Simulation summary

[PBE+rVV10L] Ag in Fm-3m: mean Fermi velocity = 14.19 10⁵ m/s
[PBE] CsCl-type LiAg in Pm-3m (remark: doubtful): mean Fermi velocity = 9.174 10⁵ m/s
[PBEsol] HfN in P63/mmc, started as NiAs type (remark: doubtful): mean Fermi velocity = 5.599 10⁵ m/s
[PBE+D3] Cd in R-3m (remark: doubtful): mean Fermi velocity = 15.29 10⁵ m/s
[PW91] Co2FeAl in Fm-3m, no. 225: mean Fermi velocity = 6.279 10⁵ m/s, largest spin moment on one atom = 2.724 μB [lab value: CoFe0.5Al0.5 (Pm-3m): ordered moment = 2.68 μB (film, 10 nm, for Fe, 300 K, XMCD sum rules)]
[r2SCAN+D3(BJ)] AgCuF2 in P4/mmm: mean Fermi velocity = 1.656 10⁵ m/s
[WC] L12 Pt3Ag in Pm-3m, +0.5% biaxial strain in the (110) plane (remark: doubtful): mean Fermi velocity = 4.022 10⁵ m/s
[PBE] rock-salt cadmium telluride, +0.5% isotropic strain within the (001) plane: mean Fermi velocity = 4.874 10⁵ m/s, energy relative to the unstrained cell = 0.412 meV/atom, mean in-plane stress, positive in tension = 0.444 GPa
[PBE] EuMnO2 in R-3m, no. 166, (0001) plane strained biaxially by +2%, remaining dimensions unchanged (remark: not the ground state): mean Fermi velocity = 1.203 10⁵ m/s, largest spin moment on one atom = 6.468 μB, energy relative to the unstrained cell = 8.091 meV/atom, mean in-plane stress, positive in tension = 4.890 GPa
[PW91] B2 IrTi (remark: doubtful): mean Fermi velocity = 2.853 10⁵ m/s
[PBEsol] NiGaZn2 in P4/mmm, no. 123, +1.5% isotropic strain within the (001) plane (remark: doubtful): mean Fermi velocity = 7.036 10⁵ m/s
[MS2] LaY in P3m1, no. 156, sheared by +2.25% between the [1-100] and [11-20] axes (remark: doubtful): mean Fermi velocity = 2.240 10⁵ m/s
[PBEsol] AlSi3 in P-6m2, no. 187 (remark: doubtful): mean Fermi velocity = 12.43 10⁵ m/s
[PW91] WC-type vanadium nitride in P-6m2, no. 187: mean Fermi velocity = 2.510 10⁵ m/s
[r2SCAN] δ′-NbN in P63/mmc (remark: doubtful): mean Fermi velocity = 4.196 10⁵ m/s
[PBEsol] ordered TiSi0.5Ge0.5 in P-6m2, no. 187, (0001) plane strained biaxially by -2.4%, remaining dimensions unchanged: mean Fermi velocity = 3.007 10⁵ m/s, energy relative to the unstrained cell = 14.55 meV/atom, mean in-plane stress, positive in tension = -5.738 GPa